crystal  space group  theory  result  expt.
orthorhombic indium gallium selenide In₃GaSe₃  Pnnm, orthorhombic  HSE06 hybrid DFT  calculated min. direct gap 1.04 eV; calculated band gap with SOC 1.02 eV; ρ 5.58 g/cc; formation energy ΔE_cp relative to the most competing phases 45 meV atom⁻¹  -
orthorhombic CsZnAmSe₂S  Cmcm, orthorhombic  HSE06 hybrid DFT  calculated min. direct gap 1.61 eV  -
monoclinic ordered In₀.₅Ga₀.₅N  C2, monoclinic  HSE06 hybrid DFT  calculated min. direct gap 1.16 eV; calculated band gap with SOC 1.15 eV  In0.5Ga0.5N (alloy, wurtzite, P63mc): band gap = 1.75 eV (film, 295 K, optical absorption)
rhombohedral Sn₃(BO₃)₄  R3̄, rhombohedral  HSE06 hybrid DFT  calculated min. direct gap 3.64 eV; calculated band gap with SOC 3.23 eV  -
trigonal Co₂TaAsO₆  P3̄, trigonal  r2SCAN+U+rVV10  calculated min. direct gap 2.77 eV  -
rhombohedral boron phosphide  R3m, rhombohedral  HSE06+D3  calculated min. direct gap 3.96 eV; ρ 3.08 g/cc; formation energy ΔE_cp relative to the most competing phases -340 meV atom⁻¹  BP (F-43m): smallest direct gap = 4.25 eV (film, photo- and electroreflectance); BP (cubic, F-43m): density = 2.97 g/cm³
GeSbS3  R-3  HSE06 hybrid DFT  calculated min. direct gap 1.95 eV; calculated band gap with SOC 1.78 eV  -
triclinic cesium titanium tin telluride Cs₁₂TiSn₃Te₁₂  P1, triclinic  HSEsol  calculated min. direct gap 1.97 eV; calculated band gap with SOC 1.86 eV; ρ 4.61 g/cc; formation energy ΔE_cp relative to the most competing phases 9 meV atom⁻¹  -